When rhombohedral Al5Sb4Bi (space group R3m) is calculated with PET-OMat-S (machine-learned potential), the volume is 30.8 Å³ per atom.

When cubic Ti2SrBaO6 (space group Fm-3m) (ε_biax = +1.5% in the (001) plane) is calculated with DFT-LDA (remark: doubtful), the E_strain is 6.099 meV atom⁻¹.

When Hg2SSe (space group R-3m) is calculated with MACE-MPA-0 (machine-learned potential), the volume is 23.3 Å³ per atom.

We ran GGA-PBEsol on Heusler SnCuRh2 (ε_biax = +1.2% in the (001) plane) and found that its near-Fermi-level density of states (DOS, window half-width ≈ 0.2 eV) is 0.387 states/eV per atom, its mean magnitude of the group velocity on the Fermi surface is 5.186 10⁵ m/s, its E_strain is 2.258 meV atom⁻¹ and its mean biaxial stress (tension positive) is 2.345 GPa.

We ran GGA-PBEsol on cubic BiRb3 (space group Fm-3m) (under an applied pressure of 2 GPa) and found that its lattice parameter a is 8.522 angstrom, its mass per unit volume is 4.995 g/cc, its average nearest-neighbor distance is 3.690 angstrom and its average of the 8 shortest interatomic distances from the Rb site is 3.690 angstrom. Experimentally, BiRb3 (BiF3 type, Fm-3m) at ambient pressure has a = 8.98 Å (high-temperature phase, above 503 K). Experimentally, BiRb3 (cubic, Fm-3m) at ambient pressure has a density of 4.27 g/cm³ (X-ray density).

We ran GGA-PBEsol on tetragonal NiWSi2 (space group P4/mmm) and found that its near-Fermi-level density of states (DOS, window half-width ≈ 0.2 eV) is 0.461 states/eV per atom and its mean magnitude of the group velocity on the Fermi surface is 4.835 10⁵ m/s.

When tetragonal In2PSb (space group P-4m2) is calculated with PET-MAD-S 1.6 (machine-learned potential), the G_VRH is 24.36 GPa, the aggregate Young's modulus Y (VRH) is 63.27 GPa, the elastic constant C11 is 90.11 GPa, the elastic constant C12 is 24.96 GPa, the elastic constant C13 is 41.60 GPa and the elastic constant C33 is 74.62 GPa.

We ran GGA-PBEsol on an isolated sheet of MoWO6 (remark: doubtful) and found that its ionization potential is 8.73 eV.

We ran GGA-PBEsol on rhombohedral AlIn2Sc2N5 (space group R3m) (ε_biax = +1.2% in the (0001) plane) and found that its out-of-plane strain ε_⊥ for the (0001) orientation is -0.572 %.

We ran GGA-PBEsol on B1 HfN (ε_biax = +0.5% in the (001) plane) and found that its calculated E_g is 0.00 eV. In the lab, unstrained HfN (Fm-3m) shows a band gap of 0 eV (a metal, no gap).

We ran PET-OMat-S (machine-learned potential) on tetragonal Al2NiRh (space group P4/mmm) (ε_biax = -2.4% in the (001) plane) and found that its E_strain is 7.031 meV atom⁻¹ and its mean biaxial stress (tension positive) is -3.806 GPa.

When Mn2FeCo (space group Pmm2) is calculated with MEAM (force field), the lowest optical phonon frequency at Γ (imaginary shown as negative) is 111.8 cm-1.